Computed values

[DFT (r2SCAN)] orthorhombic iron disulfide, (001) biaxial strain, ε_∥ = +1.5%, ε_⊥ = 0: calculated minimum direct energy gap = 1.583 eV
[DFT (r2SCAN)] TiAlB4 [P6/mmm], 1 + 1 superlattice: density ρ = 3.842 g cm⁻³, mean nearest-neighbor separation = 1.946 Å, unit cell dimension a = 2.989 Å, unit cell dimension c = 6.596 Å, Ti–neighbour distance averaged over the 12 closest atoms = 2.403 Å, Al–neighbour distance averaged over the 12 closest atoms = 2.371 Å
[SevenNet-0+D3(BJ) (machine-learned potential)] AcScWO6 [P312]: elastic stiffness coefficient c44 = 42.27 GPa, ν_VRH = 0.350, longitudinal sound velocity v_l (polycrystalline) = 4.917 km s⁻¹, S-wave velocity of the polycrystalline material = 2.362 km s⁻¹, elastic Debye temperature θ_D = 322.9 K
[DFT (PBEsol)] SrPt3O6 (strontium platinum oxide) [Cmmm]: cell volume per atom = 12 Å³/atom
[Stillinger-Weber (force field)] beta-HgS [F-43m], +1% uniaxial strain along [001]: cell volume per atom = 25 Å³/atom [experimental value: unstrained HgS (F-43m): volume = 25.05 Å³/atom (diffraction)]
[DFT (r2SCAN)] Ta2PtPd intermetallic [Cmmm], (001) biaxial strain, ε_∥ = +1.5%, ε_⊥ = 0: mean nearest-neighbor separation = 2.797 Å, shortest Pt nearest-neighbour distance = 2.797 Å, maximum distance from Pt to its first-shell neighbors = 2.883 Å
[DFT (PBEsol)] HfNb2Si2C5 [R3m] (remark: doubtful: the average over energy may be far from the value at the Fermi level itself, and can even change the other way): D(E) averaged from about 0.2 eV below to about 0.2 eV above E_F = 0.369 states/eV per atom
[DFT (PBEsol)] HfNbC2 (hafnium niobium carbide) [R-3m]: cell volume per atom = 12 Å³/atom
[DFT (r2SCAN)] V4Nb3 intermetallic [I4/mmm]: cell volume per atom = 15 Å³/atom
[hybrid DFT (HSE06)] barium orthoplumbate [Pbam]: density ρ = 7.322 g cm⁻³, mean nearest-neighbor separation = 2.320 Å, unit cell dimension a = 6.484 Å, lattice parameter b = 10.64 Å, unit cell dimension c = 3.588 Å, mean distance d_avg of the 6 nearest atoms from the Pb site = 2.244 Å [experimental value: Ba2PbO4 (tetragonal, I4/mmm): density = 7.34 g/cm³]
[DFT (PBEsol)] ZnAgCu intermetallic [I4mm]: electron-phonon resistivity at 300 K = 5 μΩ-cm
[DFT (r2SCAN)] Si6GeCSn4 [C2], biaxially strained by -1.2% in the (001) plane: D(E) averaged from about 0.4 eV below to about 0.4 eV above E_F = 0.102 states/eV per atom, E(ε) − E(0) = 2.850 meV per atom, mean biaxial stress (tension positive) = -1.693 GPa